HfZrNb2O8 [Pmm2], (001) in-plane biaxial strain of +1.5% by DFT-r2SCAN (remark: doubtful: the average over energy may be far from the value at the Fermi level itself, and can even change the other way) -> electronic density of states near the Fermi level (within about 0.4 eV) 0.499 states/eV per atom
NbMoW2S4Se4 [P-6m2] by DFT (LDA) -> formation energy -0.9 eV/atom
barium plumbate (BaPbO3) [Imma] by DFT-PBE -> cell parameter a 6.132 Å, unit-cell edge length b 8.678 Å, cell length c 6.218 Å, calculated density 7.879 g/cm^3, mean nearest-neighbour (NN) spacing 2.312 Å; vs expt.: a = 6.007, b = 8.476, c = 6.063 Å (diffraction, on the paper's own axes); BaPbO3 (perovskite, Pm-3m): density 8.3 g/cm³
KCu4Se3 [P4/mmm], ε_[100] = -1.2%, uniaxial by MACE-MPA-0 (machine-learned potential) -> strain energy 0.421 meV atom⁻¹, tension-positive uniaxial stress -0.554 GPa
SnSiO4 [Pmma] by PBE0@PBE -> computed smallest valence-to-conduction band gap at the same k-point 5.008 eV
Cu5CoO4 [Aea2] by DFT-r2SCAN -> magnetic moment 0.4 μ_B/atom
NbMoAl6 [P4/mmm], P = 16 GPa by optB86b-vdW -> electronic density of states near the Fermi level (within about 0.2 eV) 0.434 states/eV per atom
indium monoselenide (InSe), atomically thin sheet, biaxially strained in plane by -1.5% by HSE06@PBE -> electron affinity 4.2 eV
GaAlNP [R3m] by DFT-r2SCAN -> cell parameter a 3.467 Å, cell length c 17.45 Å, calculated density 3.886 g/cm^3, mean nearest-neighbour (NN) spacing 2.063 Å, shortest N–X distance (X in the first shell) 1.980 Å, longest N bond length in the first coordination shell 2.059 Å
Ba2TiSnO6 [P4/mmm], (001) in-plane biaxial strain of +1.2% by PET-MAD-S 1.6 (machine-learned potential) -> volume 14 Å³/atom
ZrSnO4 [Cmmm], (010) in-plane biaxial strain of -3% by DFT-PBEsol -> longest Sn bond length in the first coordination shell 2.067 Å
CdCl2 [R-3m], -0.75% biaxial strain in the (0001) plane by DFT (LDA) (remark: without LO-TO splitting) -> highest optical phonon frequency at Γ 235 1/cm
GaAl5PAs5 [P3m1], (0001) in-plane biaxial strain of -2.25% by GFN1-xTB (tight binding) -> volume 17 Å³/atom
2H-SnS2 [P-3m1] by PBE+D3(BJ) -> lowest zone-centre optic mode frequency (negative when imaginary) 200.0 1/cm, ε∞ (isotropic average) 8.063, n_avg (long-wavelength limit, mean over directions) 2.840; vs expt.: electronic permittivity 7.6 (in the basal plane), refractive index 2.16 (along c)
BaSrNb2O6 [P4/mmm] by DFT-PBEsol -> electronic density of states near the Fermi level (within about 0.2 eV) 0.252 states/eV per atom
BaSiN2 [P-6m2] by DFT-PBEsol (remark: doubtful: it includes the strain energy of another functional's geometry) -> formation energy 1.1 eV/atom
cubic BZO, ε_[111] = +1%, uniaxial by HSE06@PBE -> computed smallest valence-to-conduction band gap at the same k-point 5.191 eV; vs expt.: unstrained BaZrO3 (cubic perovskite, Pm-3m): smallest direct gap 5.3 eV (Γ-Γ)
B2 ScAg [Pm-3m] by WC -> electronic density of states near the Fermi level (within about 0.2 eV) 0.831 states/eV per atom, mean magnitude of the group velocity on the Fermi surface 4.469 10⁵ m/s
Sr2BiNbO6 [P4/mmm] by DFT-PBE -> electronic density of states near the Fermi level (within about 0.2 eV) 0.139 states/eV per atom
Ag2MnF4 [Fmmm] by DFT-PBEsol -> largest on-site spin moment 4.316 μ_B
rhombohedral tungsten disulphide, ε_[11-20] = +1.6%, uniaxial by PBE+D3(BJ) -> εs 12
SbFeNi2O6 [R3], -1% biaxial strain in the (0001) plane by DFT-PBE -> largest on-site spin moment 1.507 μ_B, strain energy 2.200 meV atom⁻¹, direction-averaged in-plane stress σip (positive for tension) -3.169 GPa
HfNb7N8 [Cmmm] by PET-OMAD-S (machine-learned potential) -> bulk elastic modulus 297 GPa
Zn2InAlO5 [P63/mmc], under biaxial strain of +2% in the (0001) plane, other dimensions fixed by MACE-MPA-0 (machine-learned potential) -> strain energy 9.392 meV atom⁻¹, direction-averaged in-plane stress σip (positive for tension) 6.052 GPa